Simulation summary

MgIn2SnO6 (R3), under uniaxial strain of -0.5% in the [1-100] direction by GGA-PBEsol → E_strain 0.188 meV per atom, uniaxial stress σ (positive in tension) -1.004 GPa
As2S3 (Pnma) by HSE06+D3(BJ) → V/N 20.4 Å³ per atom [lab value: As2S3 (P21/c): volume = 23.14 Å³/atom (diffraction)]
NiAgIn4 (P4/mmm) by SevenNet-0 (machine-learned potential) → V/N 22.5 Å³ per atom
WRu2Cu (Fm-3m) by LDA → formation energy per atom 0.11 eV/atom
Mo4STe7 (P3m1) by r²SCAN+rVV10 → calculated bandgap energy 0.00 eV
Sr2YScAg4Zn2 (C222) by r²SCAN+rVV10 → average DOS within approximately ±0.2 eV of the Fermi level 0.830 states/eV per atom
CsRbNa2Ti2O6 (Amm2) by GGA-PBEsol (remark: without LO-TO splitting) → highest phonon wavenumber at q = 0 (without LO–TO splitting) 798 cm^-1
In2S (Cmcm) by r²SCAN+D4+SOC → V/N 24.3 Å³ per atom
BaCuO4 (P-1) by r²SCAN (remark: doubtful) → orientationally averaged effective hole mass (harmonic average) 2.775 m_e
K2LuInO4 (P2/m) by r²SCAN (remark: without LO-TO splitting) → highest phonon wavenumber at q = 0 (without LO–TO splitting) 520 cm^-1
TaPt3Zn2 (P4/mmm) by r²SCAN (remark: without LO-TO splitting) → highest phonon wavenumber at q = 0 (without LO–TO splitting) 210 cm^-1
Ir2Mg3 (P-3m1) by HSE06 → average DOS within approximately ±0.2 eV of the Fermi level 0.388 states/eV per atom
Nb2MoAl (P4_2/mmc) by SCAN+rVV10 → average DOS within approximately ±0.2 eV of the Fermi level 1.068 states/eV per atom
CsAsTe2 (R3m) by PBEsol+D3(BJ) → V/N 33.3 Å³ per atom
GeB2ZrS3O3 (P1) by r²SCAN+rVV10 → V/N 17.1 Å³ per atom
PtAu3 (P-6m2) by r²SCAN → intrinsic resistivity at 300 K 4.6 micro-ohm cm
Ta4Nb2Mo (Cmmm) by PET-OMat-S (machine-learned potential) → bulk modulus B 199 GPa
MgCd3S2Te2 (Pm) by GGA-PBEsol → V/N 28.7 Å³ per atom
CdHgZn3Te5 (Imm2) by GGA-PBEsol (remark: without LO-TO splitting) → highest phonon wavenumber at q = 0 (without LO–TO splitting) 189 cm^-1
Mg2H2O3 (P-3m1), under uniaxial strain of -3% in the [11-20] direction by rVV10 → E_strain 4.954 meV per atom, uniaxial stress σ (positive in tension) -5.955 GPa
MgZnHg4Se4Te2 (Cm), pressure: 4 GPa by GGA-PBEsol → cell parameter a 7.343 Å, b 12.69 Å, lattice constant c 6.959 Å, density 7.492 g/cc, average distance from each atom to its closest neighbor 2.517 Å
RbBrCl2 (R-3m) by LDA (VWN) → electron effective mass m* 0.89 m_e
Zn2SeS (P-4m2), periodic 4/4 multilayer by vdW-DF-C09 → V/N 21.5 Å³ per atom
Li2Al2SeTe3 (P3m1) by r²SCAN+rVV10 → V/N 27.9 Å³ per atom